DFT results

MgSnBi2 in R3m / LDA+SOC / volume: 35.9 Å³ per atom
hafnium titanium nickel silicide HfTiNi2Si4 in Pm / MACE-MPA-0 (machine-learned potential) (remark: without LO-TO splitting) / highest zone-center phonon: 331 cm⁻¹
rhombohedral BaTiO3, under biaxial strain of -2.4% in the (0001) plane / rigid-ion Morse (force field) (remark: doubtful) / lowest optical phonon at the zone centre (negative if imaginary): 188.6 cm⁻¹
lead zirconium tin oxide Pb2ZrSnO6 in P4/mmm, in the Ba2ZrSnO6 lattice / HSE06@PBE / calculated smallest direct gap: 3.445 eV
LiBiSeTe in Pmn2_1, uniaxially strained by +3% along [001] / GLLB-SC / electron effective mass: 0.41 electron masses
α-GeSe in Pnma / GW (G₀W₀@PBEsol) / calculated smallest direct gap: 1.238 eV; vs experiment: smallest direct gap = 1.15 eV (single crystal, room-temperature absorption)
cesium indium sulfide CsInS2 in I4/mcm / PBEsol / static dielectric constant: 8.3
PbFCl in P6_3/mmc / HSE06 / calculated smallest direct gap: 4.628 eV; vs experiment: PbFCl (P4/nmm): band gap = 5.2 eV (single crystal, reflection spectroscopy)
ZnFeGa4O8 in F-43m, at 9 GPa / LDA (remark: doubtful) / density of states within about 0.4 eV of the Fermi level: 0.214 states/eV per atom / spin polarisation near the Fermi level: -96.48 %
Ti3Mo3C4Si2 in P3m1 / r²SCAN / density of states within about 0.4 eV of the Fermi level: 0.469 states/eV per atom
hafnium zirconium titanium oxide Hf2ZrTiO8 in C222 / HSE06 / calculated band gap: 4.62 eV
lithium oxide Li2O in Fm-3m, under biaxial strain of +1.2% in the (001) plane / PBE0@PBE / calculated smallest direct gap: 7.390 eV
Co in Im-3m / PBE / density of states within about 0.2 eV of the Fermi level: 1.508 states/eV per atom / mean Fermi velocity: 3.194 10⁵ m/s / spin polarisation near the Fermi level: -80.70 % / largest spin moment on one atom: 1.746 μB; vs experiment: Co (Im-3m): ordered moment = 1.7 μB (film, for Co)
indium gallium aluminum nitride InGa5Al2N8 in I-4m2, under biaxial strain of +1% in the (001) plane / PBEsol / electron effective mass: 0.18 electron masses
WMoS2Se2 in P-6m2, at 4 GPa / GFN1-xTB (tight binding) (remark: without LO-TO splitting) / highest zone-center phonon: 409 cm⁻¹
Ga4N3As in R3m / PBEsol / density of states within about 0.2 eV of the Fermi level: 0.142 states/eV per atom